{"formula": "Si2Ge5C", "sg": "P3m1", "xc": "PBE", "remark": "doubtful: it includes the strain energy of another functional's geometry", "ΔHf [eV atom⁻¹]": 0.3}
{"formula": "Ti3NiSi4", "sg": "Pm", "case": "at 5 GPa", "xc": "PBEsol", "volume per atom [Å³/atom]": 13}
{"formula": "iron", "sg": "I4/mmm", "xc": "CHGNet 0.3.0 (machine-learned potential)", "volume per atom [Å³/atom]": 11, "measured": "Fe (Im-3m): volume 11.78 Å³/atom (diffraction)"}
{"formula": "Co3Pt2Ni3", "sg": "P-4m2", "xc": "LDA (VWN)", "electronic DOS in a window of about ±0.2 eV centered on the Fermi energy [states/eV per atom]": 1.284, "spin polarization near EF [%]": -53.92, "maximum local spin moment [μB]": 1.665}
{"formula": "Ag2YInS4", "sg": "I-4", "xc": "revPBE", "electron effective mass m* [m0]": 0.31}
{"formula": "VAl2Sn3", "sg": "C2221", "xc": "PBE", "theoretical lowest unoccupied minus highest occupied band energy on the Brillouin-zone sampling grid (can exceed the band gap, 0 if smaller than 0.1 eV) [eV]": 0.00}
{"formula": "β-lithium phosphate", "sg": "Pmn21", "case": "+1.5% biaxial strain in the (100) plane, other dimensions held", "xc": "PBE", "minimum optical phonon frequency ω_min at the Γ point (imaginary modes negative) [cm⁻¹]": 155.5, "⟨ε∞⟩": 2.508, "directionally averaged long-wavelength refractive index": 1.584, "measured": "unstrained Li3PO4 (lithiophosphate, Pmn21): refractive index 1.557 (at 589 nm, middle principal value)"}
{"formula": "vanadium dioxide", "sg": "Pmc21", "case": "at 3 GPa", "xc": "LDA", "remark": "not the ground state; doubtful: the cells may differ in a second way, such as a distortion that only some of them made, so their differences needn't come from the stated change", "electronic DOS in a window of about ±0.4 eV centered on the Fermi energy [states/eV per atom]": 0.871, "spin polarization near EF [%]": 0.32, "maximum local spin moment [μB]": 0.287}
{"formula": "K3ClI2", "sg": "P-3m1", "xc": "MACE-MPA-0 (machine-learned potential)", "remark": "without LO-TO splitting", "top zone-centre optical mode [cm⁻¹]": 161}
{"formula": "ThGeSe", "sg": "I4/mmm", "case": "+2.4% uniaxial strain along [100]", "xc": "WC", "remark": "doubtful", "electronic DOS in a window of about ±0.2 eV centered on the Fermi energy [states/eV per atom]": 0.186}
{"formula": "CdHgS2", "sg": "P-4m2", "case": "-1.5% biaxial strain in the (001) plane", "xc": "Stillinger-Weber (force field)", "E_strained − E_unstrained [meV atom⁻¹]": 3.641, "mean in-plane normal stress in the tension-positive convention [GPa]": -1.572}
{"formula": "GeSi2", "sg": "Cm", "case": "+1.5% uniaxial strain along [001]", "xc": "PBE", "cell length a [Å]": 14.56, "b-axis length [Å]": 3.914, "c lattice constant [Å]": 9.518, "ρ [g/cm3]": 3.288, "average nearest-neighbour interatomic distance [Å]": 2.395, "shortest Si–neighbor distance in the first coordination shell [Å]": 2.365}
{"formula": "Mo3InTe3", "sg": "P63/m", "case": "-1% uniaxial strain along [11-20]", "xc": "AM05", "theoretical VBM–CBM gap [eV]": 0.0, "measured": "unstrained Mo3InTe3 (P63/m): band gap 0 eV (a metal, no gap)"}
{"formula": "molybdenum", "sg": "Im-3m", "case": "at 4.5 GPa", "xc": "rev-vdW-DF2", "volume per atom [Å³/atom]": 15, "measured": "Mo (Im-3m) at ambient pressure: volume 15.59 Å³/atom (diffraction)"}
{"formula": "Sc2AlN3", "sg": "P-3m1", "xc": "r²SCAN", "volume per atom [Å³/atom]": 10}
{"formula": "Pb2CGe", "sg": "R3m", "xc": "PET-OMat-S (machine-learned potential)", "minimum optical phonon frequency ω_min at the Γ point (imaginary modes negative) [cm⁻¹]": 39.68}